Simulation summary

rhombohedral ZrSiC2 [R3m, #160], at 5 gigapascals by DFT (PBEsol) -> calculated energy gap 0.6 eV
tetragonal Mn4Na4PAs3 [P4mm, #99], biaxial ε_∥ = -0.8%, (100) plane by DFT-LDA -> calculated energy gap 0.2 eV
Re4As6S3 [R3m], +1% uniaxial strain along [11-20] by DFT (PBEsol) -> calculated energy gap 0.0 eV
tetragonal WZrK2O6 [P4/mmm, #123], [110], [001] shear strain component = +4.5% by DFT (PBEsol) -> calculated energy gap 0.0 eV
Ag2PbSnS5 [P3m1] by DFT-LDA -> calculated energy gap 0.0 eV
rock salt tin monophosphide, [001] axis strained by -4.5%, remaining dimensions unchanged by vdW-DF2 -> calculated energy gap 0.0 eV
InAlPAs [Pmm2], at 1 GPa by mBJ -> calculated energy gap 1.8 eV
GaInSSe, 2D sheet by HSE03 -> calculated energy gap 2.0 eV
Fe3GeS4O [P-6m2], -1.2% biaxial strain in the (0001) plane by DFT (PBE) -> calculated energy gap 0.0 eV
monoclinic Pd4SiGe3 [Pm, #6], at 5 gigapascals by DFT-LDA -> calculated energy gap 0.0 eV
cubic Mo4ZrHf [F-43m, #216], -3% uniaxial deformation along [001] by DFT (PBE) -> calculated energy gap 0.0 eV
monoclinic bismuth orthotantalate (BiTaO4) [C2/c, #15] by PBE0@PBE -> calculated energy gap 5.1 eV [measured: BiTaO4 (phase not stated): band gap = 2.6 eV]
Cd3ZnTe2Se2 [Amm2], -3.6% uniaxial strain along [001] by DFT (PBEsol) -> calculated energy gap 0.5 eV
MgZnSe2 [R3m], at 3 GPa by HSE06@PBE -> calculated energy gap 2.8 eV
rhombohedral HfSiC2 [R3m, #160], at 6 gigapascals by DFT (PBE) -> calculated energy gap 1.2 eV
Pb2ScTaO6 [P4/mmm], at 2 GPa by HSE06 hybrid DFT -> calculated energy gap 3.1 eV
tetragonal AgNaO [I4/mmm, #139], initial structure: I4/mmm by DFT (PBEsol) -> calculated energy gap 1.3 eV
tetragonal TaGaPb2N4 [P4mm, #99] by HSE06@PBE -> calculated energy gap 1.1 eV
rhombohedral Ga3PbCo3Mn [R3, #146] by optB88-vdW -> calculated energy gap 0.0 eV
stishovite (SiO2) [P42/mnm] by HSE06@PBE -> calculated energy gap 7.5 eV [measured: optical gap = 8.75 eV (single crystal, 290 K, optical absorption threshold)]
orthorhombic NiPtCoFe [Pmmm, #47], -1.6% uniaxial deformation along [001] by DFT (PBEsol) -> calculated energy gap 0.0 eV
monoclinic Mo3WS3Te5 [Pm, #6], biaxial ε_∥ = +0.8%, (001) plane by DFT (PBEsol) -> calculated energy gap 0.6 eV
CaSrTi2O6 [P4/mmm] by revTPSS -> calculated energy gap 1.9 eV
BaNi4PbSi2 [P-6m2], on the lattice of CaNi4PbSi2 by DFT (PBEsol) -> calculated energy gap 0.0 eV
tetragonal TaLi2SbO6 [P4/m, #83] by SCAN -> calculated energy gap 2.0 eV
rhombohedral CdK4P2 [R-3m, #166], +1.6% uniaxial deformation along [11-20] by MS2 -> calculated energy gap 1.1 eV
cubic barium metatitanate by RPBE -> calculated energy gap 1.8 eV [measured: band gap = 3.41 eV (thermal gap from high-temperature equilibrium conductivity (above 600 C), conductivity minimum vs PO2)]
monoclinic Ag2CuTeS3I [Cm, #8] by PBE0 -> calculated energy gap 2.1 eV
tetragonal Ag3Na3O2I2 [P-4m2, #115] by PBE0 -> calculated energy gap 2.4 eV
anatase (titanium(IV) oxide), biaxial ε_∥ = +3%, (001) plane by GFN1-xTB (tight binding) -> calculated energy gap 1.7 eV [measured: unstrained TiO2 (anatase, I41/amd): band gap = 3.2 eV (bulk)]
trigonal TlBaSiH [P3m1, #156] by HSE06@PBE -> calculated energy gap 0.4 eV
trigonal Sn3Ti2S5Se5 [P3m1, #156] by WC (remark: doubtful: the gap is so narrow that the bands may be crossed or inverted) -> calculated energy gap 0.1 eV